Computed values

[rev-vdW-DF2] beta-GaSe (space group P63/mmc), at 1 GPa (remark: without LO-TO splitting): highest phonon wavenumber at q = 0 (without LO–TO splitting) = 303 cm⁻¹ [measured: GaSe (hexagonal layered (beta), P63/mmc) at ambient pressure: highest zone-centre phonon 306.4 cm⁻¹ (single crystal, Raman scattering)]
[HSE06] Hf3Sc2Zn (space group P4/mmm) (remark: without LO-TO splitting): highest phonon wavenumber at q = 0 (without LO–TO splitting) = 181 cm⁻¹
[HSE06] Ta2CuRuNi2Ga2 (space group C222): N(E) within ~0.2 eV of E_F = 0.285 states/eV per atom, G_H = 65.55 GPa, Young's modulus E in the Hill approximation = 177.8 GPa, isotropic Poisson ratio (VRH) = 0.356, longitudinal sound speed in the polycrystalline material = 4.979 km/s, polycrystalline transverse sound velocity = 2.353 km/s
[PET-MAD-S 1.6 (machine-learned potential)] Y2CuPd (space group Fm-3m): minimum optical phonon frequency ω_min at the Γ point (imaginary modes negative) = 86.00 cm⁻¹
[WC] chalcopyrite magnesium silicon phosphide, uniaxial [001] strain of -2.25%, laterally clamped: elastic strain energy = 2.531 meV per atom, σ (uniaxial, tension positive) = -1.726 GPa
[PBEsol] Hf2InN (space group P63/mmc): minimum optical phonon frequency ω_min at the Γ point (imaginary modes negative) = 50.40 cm⁻¹
[PET-OMat-S (machine-learned potential)] Mg4Se3Te (space group R3m): formation energy from the elements = -1.14 eV atom⁻¹
[PET-OMat-S (machine-learned potential)] MgCd2Zn2S5 (space group Imm2): bulk modulus K = 59 GPa
[r2SCAN] TiRuNiZn (space group Pmmm): room-temperature resistivity = 13.6 μΩ·cm
[PET-OMat-S (machine-learned potential)] CsNaMnTe2 (space group I-4m2): ω_max(Γ) of the simulation cell = 229.7 cm⁻¹
[PBEsol] Pt5Ga (space group Cmmm): mean atomic volume = 14.8 Å^3/atom
[MS1] CaSc2ZrO6 (space group R-3): mean atomic volume = 14.4 Å^3/atom
[MACE-MPA-0 (machine-learned potential)] ReSTe (space group F-43m): formation energy from the elements = -0.41 eV atom⁻¹
[HSE06] LaNi4In (space group F-43m): N(E) within ~0.2 eV of E_F = 0.405 states/eV per atom, G_H = 33.03 GPa, Young's modulus E in the Hill approximation = 91.09 GPa, elastic constant C11 = 165.6 GPa, elastic constant C12 = 104.9 GPa, elastic constant C44 = 34.96 GPa
[r2SCAN] HgZn2S2Se (space group Imm2): harmonic mean of the directional hole effective masses = 0.277 m₀
[rVV10] Zr2TiSSe5 (space group Cm): formation energy from the elements = -1.29 eV atom⁻¹
[r2SCAN] Ti2NiSi2 (space group P4/mbm): mean atomic volume = 13.7 Å^3/atom
[r²SCAN+D3(BJ)] Pt5S3Se5Te2 (space group P3m1), -3% (0001) biaxial strain (remark: without LO-TO splitting): highest phonon wavenumber at q = 0 (without LO–TO splitting) = 324 cm⁻¹
[r²SCAN+D4+SOC] Fr2NaTlF6 (space group Fm-3m): harmonic mean of the directional hole effective masses = 1.322 m₀
[r2SCAN] RbKMgH4 (space group I4mm), 10 GPa: minimum optical phonon frequency ω_min at the Γ point (imaginary modes negative) = 114.0 cm⁻¹, mean high-frequency relative permittivity = 3.231, orientationally averaged refractive index in the long-wavelength limit = 1.798, optical anisotropy Δn (n_e − n_o) = -0.019
[r2SCAN] OsO2 (space group Pa-3): room-temperature resistivity = 21.4 μΩ·cm [measured: OsO2 (P42/mnm): resistivity 60 μΩ cm (single crystal, 300 K, approximate value)]
[AM05] InGa2SbAs4 (space group Pmm2) (remark: doubtful: it includes the strain energy of another functional's geometry): formation energy from the elements = -0.04 eV atom⁻¹
[r²SCAN+D3(BJ)-ATM] CaLuRh2 (space group Cmmm): N(E) within ~0.4 eV of E_F = 0.342 states/eV per atom
[PBEsol] HgZnSTe (space group I212121), uniaxial strain ε = -0.75% along [001] (remark: without LO-TO splitting): highest phonon wavenumber at q = 0 (without LO–TO splitting) = 294 cm⁻¹
[PBEsol] CaZrO3 (calcium zirconate) (space group R-3): minimum optical phonon frequency ω_min at the Γ point (imaginary modes negative) = 159.4 cm⁻¹, mean high-frequency relative permittivity = 4.143, average lattice thermal conductivity at 300 K = 9.445 W/(m·K), phonon thermal conductivity perpendicular to the c-axis at 300 K = 10.34 W/(m·K), c-axis lattice thermal conductivity at 300 K = 7.654 W/(m·K), orientation-averaged phonon thermal conductivity at 300 K for isotopically pure material = 9.540 W/(m·K) [measured: CaZrO3 (Pnma): thermal conductivity 4.6 W/(m K) (commercial dielectric ceramic grade)]
[B1WC] In2SeBr2Cl2 (space group Fmmm): mean atomic volume = 31.1 Å^3/atom
[SG4] Ca2Cu3Si (space group R-3m): N(E) within ~0.2 eV of E_F = 0.444 states/eV per atom
[PBEsol] Nb2Ti2CN2 (space group Imm2): mean atomic volume = 11.4 Å^3/atom
[r2SCAN] In2Ga3P3As2 (space group R3m): minimum optical phonon frequency ω_min at the Γ point (imaginary modes negative) = 39.92 cm⁻¹
[PET-MAD-S 1.6 (machine-learned potential)] CaCuN (space group P42/mmc): G_H = 51.89 GPa, Young's modulus E in the Hill approximation = 132.3 GPa, elastic constant C11 = 250.8 GPa, elastic constant C12 = 48.14 GPa, elastic constant C13 = 47.22 GPa, elastic constant C33 = 132.2 GPa
[PET-OMat-S (machine-learned potential)] In3GaN2As2 (space group Cmm2): Debye temperature derived from elastic moduli = 273.4 K
[GW (G0W0 from r²SCAN)] Li2PbGeSe3S (space group Cm) (remark: doubtful: the result may have an error that comes from the set-up or the analysis): computed band-gap energy = 2.64 eV